Simulation summary

When a neutral vacant In site in InSb (indium antimonide) (P3m1) (36-atom supercell, In-rich conditions) is calculated with PBE+D3(BJ) (remark: doubtful: it includes the strain energy of another functional's geometry), the defect formation energy is 2.49 eV.

We ran WC on the (001) surface plane of FeSi-type PtAl (slab thickness = 12.2 Å) and found that its work function φ is 4.56 eV.

When Sn substituting for Si in CaF2-type cobalt disilicide (site fraction 1/16) is calculated with DFT-r2SCAN, the substitution energy E_sub is 1.82 eV.

We ran MACE-MPA-0+D3(BJ) (machine-learned potential) on tetragonal AgI (P4/nmm) and found that its volume is 30.2 Å3/atom. As measured, AgI (P6mm) has a volume of 34.45 Å³/atom (diffraction).

We ran r²SCAN+D3(BJ) on P substituting for O in CsBe2BO3F2 (R32) (site fraction 1/12) and found that its computed largest energy gap near the Fermi level is 2.601 eV and its computed gap between the highest occupied and lowest unoccupied levels is 1.937 eV. Measurements on undoped CsBe2BO3F2 (R32) find an optical gap of 8.23 eV (UV absorption edge).

When Se substituting for S in KFeS2 (potassium dithioferrate) (C2/c) (site fraction 1/16) is calculated with DFT-PBE, the largest on-site spin moment is 2.773 μ_B.

We ran DFT-r2SCAN on neutral Ti on the Zr site in ordered Zr0.5Ti0.5N (P4/mmm) (supercell size: 32 atoms) and found that its N(E) within ~0.4 eV of EF is 0.420 states/eV per atom.

When the (110) surface plane of half-Heusler ScAuSn (slab thickness = 6.8 Å) is calculated with DFT-PBE, the work function φ is 4.41 eV.